Simulation summary

titanium dioxide (P3_221); PBE; average ε∞ 3.658; directionally averaged long-wavelength refractive index 1.913; optical anisotropy Δn (ne − no) 0.036; vs experimental value: TiO2 (P42/mnm): electronic permittivity = 6.34 (average over crystal directions); TiO2 (phase not stated): refractive index = 2.71 (average index); TiO2 (rutile, P42/mnm): size of the birefringence = 0.287 (mean value)
Ge4SnSiN8 (P1); PBE; average ε∞ 6.012
Mg2PCl (P-6m2); PBEsol (remark: doubtful); average ε∞ 5.302; directionally averaged long-wavelength refractive index 2.303
yttrium oxytelluride (I4/mmm); PBEsol; average ε∞ 7.270; directionally averaged long-wavelength refractive index 2.696
scandium fluoride (R-3c); PBEsol; average ε∞ 2.256; directionally averaged long-wavelength refractive index 1.502; optical anisotropy Δn (ne − no) 0.000; vs experimental value: ScF3 (Pm-3m): refractive index = 1.401 (at 589 nm)
HfTiGe2O8 (Immm); PBEsol; average ε∞ 5.312
SnGe2S3Se3 (P31m); PBE+D3(BJ) (remark: doubtful); average ε∞ 12.03; directionally averaged long-wavelength refractive index 3.468
K4Br3Cl (Pm-3m); LDA; average ε∞ 2.597; directionally averaged long-wavelength refractive index 1.611; optical anisotropy Δn (ne − no) 0.000